Simulation summary

rhombohedral MgGeS3 (R-3)
functional: DFT-PBEsol
bulk elastic modulus: 77 GPa

tetragonal B2SbP (P-4m2)
functional: DFT-PBEsol
bulk elastic modulus: 132 GPa

Pd (Fm-3m)
functional: DFT-PBEsol
bulk elastic modulus: 204 GPa
experimental value: bulk modulus 193 GPa (compressibility)

niningerite (magnesium sulphide), +1.5% shear strain between [110] and [001]
functional: DFT-PBEsol
bulk elastic modulus: 78 GPa
experimental value: MgS (Fm-3m): bulk modulus 78.9 GPa (powder, high-pressure equation of state)

trigonal ordered Ga0.75Al0.25P (P3m1)
functional: PET-OMAD-S (machine-learned potential)
bulk elastic modulus: 78 GPa

chalcopyrite AgInSe2 (I-42d)
functional: DFT-PBEsol
bulk elastic modulus: 54 GPa
experimental value: bulk modulus 42 GPa (chalcopyrite)

rock-salt lead(II) telluride
functional: rev-vdW-DF2
bulk elastic modulus: 39 GPa
experimental value: bulk modulus 39.8 GPa

cubic NbV3Fe4Sb4 (P-43m)
functional: PET-OMAD-S (machine-learned potential)
bulk elastic modulus: 160 GPa